DFT results

Formula & Space group & expt. & Theory & Remark & Result \\
\hline
Cs3Bi2Br9 & P-3m1 & a = 7.972, c = 9.867 Å (diffraction) & r²SCAN-L & - & lattice constant a 8.000 Å; c 9.909 Å \\
millerite (NiS) & R3m & a = 9.616, c = 3.152 Å (millerite, 298 K, X-ray diffraction) & rev-vdW-DF2 & - & lattice constant a 9.519 Å; c 3.138 Å \\
tetragonal lead titanium oxide & #99 & a = 3.9, c = 4.142 Å (tetragonal perovskite, 298 K, X-ray powder diffraction) & LAK & - & lattice constant a 3.850 Å; c 4.748 Å \\
CuAl2-type iron digermanide & - & a = 5.911, c = 5.001 Å (C16 type) & BLYP & - & lattice constant a 6.063 Å; c 5.074 Å \\
pseudo-hollandite TlCr$_5$Se$_8$ & - & a = 18.699, b = 3.594, c = 8.942 Å (diffraction, on the paper's own axes) & r²SCAN+D3 & D3 may have made this false & lattice constant a 18.764 Å; b lattice parameter 3.648 Å; c 9.010 Å; beta 104.83 ° \\
mercurous sulphate (Hg$_2$SO$_4$) & #13 & a = 6.28, b = 4.427, c = 8.367 Å (X-ray diffraction, on the paper's own axes) & r²SCAN & - & lattice constant a 6.306 Å; b lattice parameter 4.462 Å; c 8.418 Å; beta 92.27 ° \\
PrNi$_5$ & #191 & a = 4.94, c = 3.97 Å (D2d) & PBE+D3 & - & lattice constant a 4.929 Å; c 3.930 Å \\
Sr$_2$SnSe$_5$ & #18 & a = 12.028, b = 16.541, c = 8.611 Å (293 K, diffraction, on the paper's own axes) & DFT-LDA & - & lattice constant a 11.905 Å; b lattice parameter 16.160 Å; c 8.408 Å \\
Tl$_3$CuNb$_2$Se$_{12}$ & #14 & - & GGA-PBEsol & - & lattice constant a 9.537 Å; b lattice parameter 13.186 Å; c 16.735 Å \\
ytterbium monotelluride (YbTe) & #225 & a = 6.361 Å (NaCl type, 298 K) & r²SCAN+rVV10 & - & lattice constant a 6.226 Å \\
K$_3$Cu$_3$Th$_2$S$_7$ & #63 & - & DFT-LDA & - & lattice constant a 3.961 Å; b lattice parameter 13.663 Å; c 24.161 Å \\
Ba$_2$In$_2$Se$_5$ & #61 & a = 12.225, b = 13.657, c = 13.182 Å (diffraction, on the paper's own axes) & SCAN & - & lattice constant a 12.349 Å; b lattice parameter 13.762 Å; c 13.307 Å \\
lithium tungsten oxide (Li$_2$WO$_4$) & #148 & a = 14.361 Å (trigonal, 300 K, powder XRD) & vdW-DF2 & - & lattice constant a 14.581 Å; c 9.729 Å \\
half-Heusler niobium iron antimonide & - & a = 5.949 Å (polycrystal, 95.1% dense, X-ray diffraction) & PBE+D3 & - & lattice constant a 5.896 Å \\
CsBi4Te6 & C2/m & a = 51.92, b = 4.402, c = 14.512 Å (single crystal, 293 K, single-crystal X-ray diffraction, on the paper's own axes) & rVV10 & - & lattice constant a 52.901 Å; b lattice parameter 4.492 Å; c 14.625 Å; beta 101.42 ° \\
Eu$_3$In$_2$P$_4$ & #58 & a = 6.699, b = 16.097, c = 4.271 Å (90 K, diffraction, on the paper's own axes) & DFT-LDA & - & lattice constant a 6.298 Å; b lattice parameter 15.542 Å; c 4.207 Å \\
alpha-tungsten monoboride & #141 & a = 3.115, c = 16.93 Å (α, MoB type) & LAK & - & lattice constant a 3.151 Å; c 16.964 Å \\
iridium trisilicide (IrSi$_3$) & #186 & a = 4.35, c = 6.63 Å (hexagonal) & BLYP & - & lattice constant a 4.858 Å; c 6.712 Å \\
antifluorite dipotassium telluride & - & a = 8.168 Å (antifluorite) & r²SCANh & - & lattice constant a 8.179 Å \\
hexagonal CrH & P63/mmc & a = 2.727 Å (hcp) & r²SCAN+rVV10 & - & lattice constant a 2.799 Å; c 4.514 Å \\
BaLa$_2$In$_2$S$_7$ & #55 & - & optB86b-vdW & - & lattice constant a 11.575 Å; b lattice parameter 12.372 Å; c 4.068 Å \\
Zr$_2$Ga & #140 & a = 6.712, c = 5.443 Å (CuAl2 type) & HSE & - & lattice constant a 6.703 Å; c 5.439 Å \\
calcium aluminum silicon nitride (CaAlSiN$_3$) & #9 & - & PBE0 & - & lattice constant a 9.847 Å; b lattice parameter 5.646 Å; c 5.033 Å; beta 90.11 ° \\
inverse spinel copper(II) ferrite & #74 & - & HSE & - & lattice constant a 5.805 Å; b lattice parameter 5.760 Å; c 8.830 Å \\